| Crystal | Space group | System | Functional | Remark | Result | experimental value |
|---|---|---|---|---|---|---|
| wurtzite MgO | - | biaxial ε∥ = -2%, (10-10) plane | DFT (PBE) | - | static dielectric constant 6.0 | unstrained MgO (Fm-3m): static permittivity 9.8 (at 10 GHz) |
| Ga4AlAs5 | I-4, No. 82 | - | DFT (PBEsol) | without LO-TO splitting | highest zone-center phonon 346 cm-1 | - |
| EuPdCdCu | F-43m | - | DFT (PBE) | doubtful | density of states within about 0.2 eV of the Fermi level 0.453 states/eV per atom; spin polarisation near the Fermi level 14.67 % | - |
| Co9WTaTi | P4mm, No. 99 | - | MACE-MPA-0 (machine-learned potential) | - | formation energy -0.19 eV/atom | - |
| wurtzite InAs | - | - | GFN1-xTB (tight binding) | - | shear modulus (Hill average) 14.68 GPa; Young's modulus (Hill average) 40.33 GPa; elastic constant C11 73.50 GPa; elastic constant C12 44.44 GPa; elastic constant C13 37.88 GPa; elastic constant C33 90.97 GPa | InAs (F-43m): shear modulus 30.5 GPa (isotropic average), Young's modulus 76 GPa (polycrystal) |
| SnPbSTe | C2/m, No. 12 | +1% uniaxial strain parallel to [010] | PET-MAD-S 1.6 (machine-learned potential) | - | volume 29.7 Å³/atom | - |
| SnVSe4 | P-3m1, No. 164 | biaxial ε∥ = -2.4%, (0001) plane | DFT (LDA) | doubtful: the average over energy may be far from the value at the Fermi level itself, and can even change the other way | density of states within about 0.2 eV of the Fermi level 0.454 states/eV per atom | - |
| Sn4S5Se3 | R3m, No. 160 | -1.5% uniaxial strain parallel to [1-100] | DFT (LDA) | - | energy relative to the unstrained cell 1.274 meV/atom; uniaxial stress, positive in tension -1.154 GPa | - |
| gamma-CuBr | F-43m | - | DFT (r2SCAN) | - | volume 22.9 Å³/atom | volume 23.03 Å³/atom (diffraction) |
| cubic perovskite AlLaO3 | - | - | GW (G0W0@PBEsol) | - | calculated band gap 4.87 eV | AlLaO3 (R-3c): band gap 5.6 eV (single crystal, optical measurement) |
| SnSiO4 | Cmmm, No. 65 | in the SnGeO4 lattice | PBE0@PBE | - | calculated band gap 3.68 eV | - |
| VGeSi | P4mm, No. 99 | - | MACE-MPA-0 (machine-learned potential) | - | shear modulus (Hill average) 96.99 GPa; Young's modulus (Hill average) 238.0 GPa; elastic constant C11 227.3 GPa; elastic constant C12 107.4 GPa; elastic constant C13 84.89 GPa; elastic constant C33 304.8 GPa | - |